Calculated properties

wurtzite AlN [P63mc]; PET-MAD-S 1.6 (machine-learned potential); V/N 10.4 A^3/atom; vs measured: volume 10.43 Å³/atom (diffraction)
MgAgAs-type hafnium nickel stannide; PBEsol (remark: without LO-TO splitting); highest optical phonon frequency at Γ 230 1/cm
Na2O [Fm-3m], at 5 GPa; PBE+D3(BJ); V/N 12.7 A^3/atom; vs measured: Na2O (Fm-3m) at ambient pressure: volume 14.25 Å³/atom (diffraction)
Al3Pt [Pm-3n]; LDA; DOS near E_F (about ±0.2 eV) 0.318 states/eV per atom
ScAuGe [P63mc], ε_biax = -0.5% in the (0001) plane; PBEsol; lattice strain Δd/d_0 of the (0001) planes 0.392 %
rutile osmium(IV) oxide, ε_biax = -4.5% in the (110) plane; PBEsol; V/N 9.8 A^3/atom; vs measured: unstrained OsO2 (P42/mnm): volume 10.75 Å³/atom (diffraction)
CuAu-ordered Ga0.5Al0.5As [P-4m2]; PBE (remark: without LO-TO splitting); highest optical phonon frequency at Γ 359 1/cm
TiTaGe2 [P4/mmm]; LDA (remark: doubtful); average electron speed at the Fermi level 4.190 10⁵ m/s
zinc-blende aluminium antimonide, external pressure of 1 GPa; PET-OMAD-S (machine-learned potential); V/N 28.6 A^3/atom; vs measured: AlSb (F-43m) at ambient pressure: volume 28.86 Å³/atom (diffraction)
ZrN [Fm-3m], on the lattice of ZrC; PBEsol (remark: without LO-TO splitting); highest optical phonon frequency at Γ 427 1/cm
NbZn2 [Fd-3m]; r2SCAN (remark: without LO-TO splitting); highest optical phonon frequency at Γ 330 1/cm
Hf2N2S [P-3m1], external pressure of 12 GPa; HSE06@PBE; theoretical minimum vertical band gap 2.960 eV